HSE06 gives the (10-11) face of Sn4CuNi2 (#166) (3.6 Å film) a calculated Eg of 0.00 eV.
HSE06+D3 gives a 2D form of AuAgCl4 (#15) (2 layers) an average nearest-neighbor distance of 2.353 Å, a distance between the outermost atomic planes of 8.588 Å and an average interlayer distance d of 5.591 Å.
r2SCAN predicts that Rh substituting for Pt (site 1 of 2) in TiPt3Te8 (P-3m1) (1 in 12) (remark: doubtful: it includes the strain energy of another functional's geometry) has a substitution energy E_sub of -0.31 eV.
PBEsol+SOC predicts that the (110) surface of Co3Al (Fm-3m) (4.0 Å film) has a surface energy γ of 2.29 J m-2.
HSE06 gives a neutral Pt vacancy (10-fold site) in Pt5SnSb (P4/mmm) (28-atom cell) a DOS near EF (about ±0.4 eV) of 0.303 states/eV per atom.
r2SCAN predicts that a neutral Sc-site vacancy (V_Sc) (site 1 of 3) in InSc3Y2N6 (#6) (24-atom cell) (remark: doubtful: the moment doesn't fit the electron count, so bands are partly filled on this k-mesh) has a cell spin magnetic moment of 2.495 μB and a largest single-site spin moment (m_max) of 0.445 μB.
LDA predicts that the (10-10) face of Nb2HfC3 (#164) (8.3 Å film) has a DOS near EF (about ±0.2 eV) of 0.369 states/eV per atom.
PBEsol gives the (100) face of Sn3Ge5C2 (#44) (7.7 Å film) a work function φ of 4.40 eV.
r2SCAN predicts that CuInCr4S8 (F-43m) has a lattice constant a of 10.10 Å. Measurements on CuInCr4S8 (F-43m) find a = 10.06 Å (A-site ordered cubic spinel, 300 K, synchrotron powder XRD).
PET-MAD-S 1.6 (machine-learned potential) gives a neutral Zn-on-Nb antisite (Zn_Nb) in GaZn2Nb (#123) (32-atom cell, from the pure elements) a formation energy E_f of 2.04 eV.
r2SCAN0 predicts that Gd2V2O7 (P-1) (remark: not the ground state) has a calculated occupied-unoccupied gap of 3.585 eV and a largest single-site spin moment (m_max) of 6.945 μB.
r2SCAN predicts that the (001) face of InCuAu (#139) (13.6 Å film) has a surface energy γ of 0.76 J m-2.